Calculated properties

InGaN₂ (space group #115); DFT-PBE (remark: doubtful: the gap is so narrow that the bands may be inverted); reciprocal of the direction-averaged inverse hole effective mass 0.083 m0
InVP2I2 (space group Pm); DFT-HSE06; computed smallest direct gap 0.996 eV
InGe2SbTe5 (space group P3m1); DFT-r2SCAN (remark: doubtful: it includes the strain energy of another functional's geometry); heat of formation -0.1 eV/atom
HfFe₆Ge₆ (space group #191), spin-paired calculation; DFT-PBEsol; lattice parameter a 4.994 Å; unit-cell parameter c 7.755 Å; ρ 9.412 g/cm3; average nearest-neighbour interatomic distance 2.434 Å; vs lab value: HfFe6Ge6 (P6/mmm): a = 5.059, c = 8.046 Å (powder X-ray diffraction)
L12 Pd₃Fe (space group #221); DFT-PBEsol; bulk modulus B0 200 GPa; vs lab value: bulk modulus 188 GPa (atomically ordered cubic (Cu3Au type), single crystal, high-pressure single-crystal neutron diffraction)
BaPSe₃ (space group #14); HSE06@PBE; computed smallest direct gap 3.104 eV
Ge₂Si₃C₃Sn₂ (space group #160); BLYP (remark: doubtful: the k-mesh, or the interpolation on it, may be too coarse); density of electronic states g(E) within roughly 0.2 eV on either side of the Fermi level 0.078 states/eV per atom
Pd, under 10 GPa; DFT-PBE; lattice parameter a 3.874 Å; ρ 12.16 g/cm3; average nearest-neighbour interatomic distance 2.739 Å; shortest bond length from Pd to its first coordination sphere 2.739 Å; first-shell Pd bond distance (max.) 2.739 Å; ΔV/V -5.003 %; vs lab value: Pd (cubic, Fm-3m) at ambient pressure: a = 3.89 Å, density 12.02 g/cm³ (293 K)
wurtzite GaSb; DFT-r2SCAN; average volume per atom 29 Å³ per atom
InCl3, sheet; DFT-r2SCAN; heat of formation -1.4 eV/atom
Ca₂SnO₄ (space group #55), uniaxial [001] strain of -1%; DFT-PBE; strain-induced change in total energy 0.849 meV/atom; σ (uniaxial, tension positive) -1.999 GPa
GaBi₅ (space group #189); DFT-PBE; computed VBM–CBM gap 0.0 eV
SiC (space group #194); DFT (LDA); density of electronic states g(E) within roughly 0.2 eV on either side of the Fermi level 0.108 states/eV per atom; relative energy E_rel vs. the P63mc (form 1) polymorph 725.1 meV/atom
2H β-GaSe, (0001) plane strained biaxially by -0.8%; vdW-DF-cx; strain-induced change in total energy 0.959 meV/atom; avg. in-plane stress (+ = tension) -0.764 GPa
In₂Al₃NAs₄ (space group #8); DFT-PBE; heat of formation -0.3 eV/atom
Ni₂SeTe (space group #187); DFT-PBE; computed VBM–CBM gap 0.0 eV